ZnO, (10-10)-plane biaxial strain: -1.5% / PET-MAD-S 1.6 (machine-learned potential) / energy relative to the unstrained structure 2.878 meV atom⁻¹ / mean in-plane stress σ∥ (positive = tensile) -2.635 GPa
CsRbSr2P2 (#99), in the CsRbSr2As2 lattice / PBEsol / frequency of the lowest Γ-point optical mode (negative values denote imaginary frequencies) 24.49 cm^-1
YCuP (#187) / HSE06 / frequency of the lowest Γ-point optical mode (negative values denote imaginary frequencies) 144.1 cm^-1
HfGeSe4 (#88), ε_[100] = -1.2%, uniaxial / r²SCAN / unit-cell edge length c 14.00 Å / crystal density 6.905 g/cm^3 / mean NN distance 2.472 Å / minimum first-shell distance around Hf 2.698 Å / distance from hafnium to the furthest atom in its first coordination sphere 2.908 Å / average strain perpendicular to the loading direction 0.375 %
Ti2Al (#139) / r²SCAN / near-Fermi-level density of states (DOS, window half-width ≈ 0.2 eV) 0.563 states/eV per atom / Fermi velocity averaged over the Fermi surface 3.563 10⁵ m/s / direction-averaged ωp 3.632 eV / bare in-plane plasma frequency ωp,ab 4.279 eV / bare c-axis plasma frequency ωp,c 1.716 eV / direction-averaged ρλ 15.75 10⁻¹⁶ Ω m²
Cu4Zn2Si2Se5S3 (#1) / HSE06 / average volume per atom 20.3 Å³ per atom
BeHgZnS3 (#44) / PET-OMat-S (machine-learned potential) / E_form -0.61 eV per atom
HfPb2GeO8 (#44) / PET-OMat-S+D3(BJ) (machine-learned potential) / average volume per atom 12.7 Å³ per atom
Ca3AuIn2 (#123) / HISS / calculated electronic band gap 0.00 eV
MoCu2 (#139) / RPA@r2SCAN / E_form 0.21 eV per atom
antipolar orthorhombic ZrO2 / r²SCAN / E_form -3.73 eV per atom; vs experiment: ZrO2 (monoclinic, P21/c): formation enthalpy -1100.6 kJ/mol, or -3.8023 eV/atom (298 K)
HgCdSSe (#186) / PET-OMat-S (machine-learned potential) / K0 46 GPa
NiCuAg2 (#12) / PBEsol / average volume per atom 13.8 Å³ per atom
ZnCdSn3O8 (Cm), +0.5% uniaxial strain along [010] / r²SCAN / frequency of the lowest Γ-point optical mode (negative values denote imaginary frequencies) 100.1 cm^-1 / average high-frequency dielectric constant 3.959 / n_avg (long-wavelength limit, mean over directions) 1.990
ScPdZnSn (#216) / MS-PBEl / average volume per atom 17.9 Å³ per atom
Mg2Cd3S4Se (R3m) / HSE06 / calculated electronic band gap 2.12 eV
C40 CrSi2 (P6222), at 15 GPa / PET-OMat-S (machine-learned potential) / average volume per atom 11.1 Å³ per atom; vs experiment: CrSi2 (P6422) at ambient pressure: volume 12.02 Å³/atom (diffraction)
Al3Tl2P3S3 (#6) / HSE06 / crystal density 4.312 g/cm^3 / mean NN distance 2.332 Å / length of lattice vector a 5.638 Å / length of lattice vector b 3.931 Å / unit-cell edge length c 11.80 Å / interaxial angle β in the conventional cell 90.54 °
TiFe2Pb (#225) / r²SCAN (remark: without LO-TO splitting) / highest Γ-point phonon frequency 254 cm^-1
Sn2NbTe6 (#12) / rev-vdW-DF2 / frequency of the lowest Γ-point optical mode (negative values denote imaginary frequencies) -49.58 cm^-1
ScTaO4 (#15), biaxially strained by -3.6% in the (001) plane, cell otherwise fixed / HSE06 / mean NN distance 1.917 Å / minimum first-shell distance around Sc 2.079 Å / distance from scandium to the furthest atom in its first coordination sphere 2.297 Å
CsSrH2F (#123), in the CsCaH2F lattice / SOGGA (remark: without LO-TO splitting) / highest Γ-point phonon frequency 1335 cm^-1
Na2HgSiSe4 (#121) / r2SCAN+SOC / E_form -0.80 eV per atom
gamma-Si3N4, strained +3.6% in shear between [001] and [110] / PBEsol / frequency of the lowest Γ-point optical mode (negative values denote imaginary frequencies) 303.6 cm^-1 / average high-frequency dielectric constant 5.327 / n_avg (long-wavelength limit, mean over directions) 2.308; vs experiment: unstrained Si3N4 (amorphous): electronic permittivity 3.8, refractive index 2 (at 1060 nm, 298 K)